Calculated properties

Task: estimate the HSE result for a (11-20) slab of trigonal In2GaP2Sb (space group P3m1) (film thickness 4.3 Å).
Answer: theoretical smallest direct gap 2.382 eV

Task: estimate the GGA-PBEsol result for a (110) thin film of ZnSe (about 8 Å thick, with oxygen in place of the outermost selenium).
Answer: theoretical smallest direct gap 0.495 eV

Q: What does HSE06@PBE give for Hg2GeO4 (space group Fddd)?
A: The theoretical smallest direct gap is 2.073 eV.

Task: estimate the HSE result for a (11-20) slab of rhombohedral ordered Cd0.5Hg0.5S0.5Se0.5 (space group R3m) (film thickness 8.4 Å).
Answer: theoretical smallest direct gap 1.928 eV

Q: What does GGA-PBEsol give for the (100) surface of Ge2Si (space group Imma) (5.9 Å film, hydrogen-capped)?
A: The theoretical smallest direct gap is 1.410 eV.

Q: What does DFT-LDA give for rhombohedral GeSb2SeTe3 (space group R3m) (remark: doubtful: the gap is so narrow that the bands may be crossed or inverted)?
A: The theoretical smallest direct gap is 0.143 eV.

Task: estimate the HSE06@PBE result for a (110) slab of α-LiFeO2-type LiInO2 (film thickness 9.2 Å).
Answer: theoretical smallest direct gap 3.050 eV

Task: estimate the GGA-PBE result for a (110) slab of thortveitite-type Lu2Si2O7 (film thickness 5.3 Å).
Answer: theoretical smallest direct gap 3.576 eV
Measurements on bulk Lu2Si2O7 (C2/m) find an optical gap of 7.15 eV (10 K, exciton peak in synchrotron VUV luminescence excitation).

Task: estimate the HSE06@PBE result for a nanosheet of rhombohedral MoSTe (space group R3m) (1-layer).
Answer: theoretical smallest direct gap 1.897 eV

Task: estimate the DFT-LDA result for Ba2S3 (space group I41md).
Answer: theoretical smallest direct gap 1.429 eV

Task: estimate the PBE0@PBE result for the (110) surface of LiSi2N3 (space group Cmc21) (9.2 Å film).
Answer: theoretical smallest direct gap 5.944 eV

Q: What does DFT-LDA give for a (100) slab of orthorhombic LiGaS2 (space group Pmn21) (film thickness 17.1 Å)?
A: The theoretical smallest direct gap is 2.154 eV.
When bulk LiGaS2 (Pna21) is measured, the band gap is 3.93 eV (300 K, optical absorption).

Q: What does HSE06@PBE give for tetragonal Sr4As2O (space group I4/mmm)?
A: The theoretical smallest direct gap is 2.044 eV.

Task: estimate the HSE06@PBE result for a (11-20) slab of trigonal ordered Ga0.5Al0.5N (space group P3m1) (film thickness 9.4 Å).
Answer: theoretical smallest direct gap 3.622 eV

Task: estimate the PBE+D3(BJ) result for a nanosheet of monoclinic ordered Hf0.8Zr0.2Se2 (space group C2/m) (1-layer).
Answer: theoretical smallest direct gap 1.198 eV

Q: What does PBE+D3 give for a (111) thin film of CaCl2 (about 8 Å thick, with iodine in place of the outermost chlorine)?
A: The theoretical smallest direct gap is 4.491 eV.

Task: estimate the PBE0@PBE result for a (010) slab of monoclinic ordered AlP0.75As0.25 (space group Cm) (film thickness 7.8 Å).
Answer: theoretical smallest direct gap 2.937 eV

Task: estimate the HSE06@PBE result for the (010) surface of CdHgZnS3 (space group Cm) (8.1 Å film).
Answer: theoretical smallest direct gap 2.349 eV

Task: estimate the HSE06@PBE result for monoclinic BiSbTe3 (space group P2/m).
Answer: theoretical smallest direct gap 0.454 eV

Q: What does HSE06@PBE give for the (001) surface of alpha-cristobalite SiO2 (space group P41212) (5.3 Å film)?
A: The theoretical smallest direct gap is 5.146 eV.
In the lab, bulk SiO2 (P42/mnm) shows an optical gap of 8.75 eV (single crystal, 290 K, optical absorption threshold).

Q: What does SCAN give for the (101) surface of Li2PdH4 (space group I4/mmm) (7.4 Å film)?
A: The theoretical smallest direct gap is 2.465 eV.

Q: What does HSE06@PBE give for monoclinic ordered In0.75Ga0.25Te (space group Pm)?
A: The theoretical smallest direct gap is 0.791 eV.

Q: What does PBE0@PBE give for a (11-20) slab of trigonal ordered Mg0.5Zn0.5O (space group P3m1) (film thickness 4.9 Å)?
A: The theoretical smallest direct gap is 4.758 eV.
As measured, Mg0.5Zn0.5O (alloy, P63mc) has a band gap of 4.5 eV (film).

Q: What does LAK give for a (110) slab of tetragonal PbSnTe2 (space group P4/mmm) (film thickness 6.4 Å)?
A: The theoretical smallest direct gap is 0.960 eV.